| Formula | Symmetry | System | Method | Volume per atom [Å3/atom] | observed |
|---|---|---|---|---|---|
| hexagonal ordered ScIn0.5Al0.5O3 | P-6m2, hexagonal | at a pressure of 16 GPa | SevenNet-l3i5 (machine-learned potential) | 11 | - |
| tetragonal BaNi2As2 | I4/mmm, tetragonal | biaxial ε∥ = +0.75%, (001) plane | DFT-LDA | 19 | - |
| rhombohedral zinc silicon nitride (ZnSiN2) | R3m, rhombohedral | biaxial ε∥ = -1.5%, (10-10) plane | DFT (PBEsol) | 10 | - |
| cubic PbZrO3 | Pm-3m | - | r2SCAN meta-GGA | 14 | PbZrO3 (Pbam): volume 14.25 Å³/atom (300 K, diffraction) |
| cubic Nb3As | Pm-3n, cubic | - | DFT (PBEsol) | 16 | Nb3As (P42/n): volume 17.22 Å³/atom (diffraction) |
| trigonal In2GaScP4 | P3m1, trigonal | - | MACE-MPA-0+D3(BJ) (machine-learned potential) | 24 | - |
| rhombohedral ScInAlGaO6 | R3, rhombohedral | - | DFT (PBEsol) | 11 | - |
| trigonal CoPtCu | P3m1, trigonal | biaxial ε∥ = +3%, (0001) plane | EAM (force field) | 13 | - |
| PdCoSi4 | R-3m | at 10 GPa | PET-MAD-S 1.6 (machine-learned potential) | 13 | - |
| trigonal copper aluminum ditelluride (CuAlTe2) | P3m1, trigonal | - | PET-MAD-S 1.6+D3(BJ) (machine-learned potential) | 27 | - |
| Tc2Al | I4/mmm | -0.75% uniaxial strain along [001] | PET-OMAD-S (machine-learned potential) | 14 | - |
| monoclinic ordered Mg2Hf0.5Ti0.5O4 | C2/m, monoclinic | - | MACE-MPA-0 (machine-learned potential) | 12 | - |
| CsKTeCl6 | F-43m | - | vdW-DF-C09 | 28 | - |
| La2ZnSnO6 | R-3 | - | DFT (PBEsol) | 13 | - |
| La3YO6 | P3m1 | +0.5% biaxial strain in the (0001) plane | DFT (PBE) | 16 | - |
| trigonal TiSiC2 | P3m1, trigonal | - | DFT (PBEsol) | 12 | - |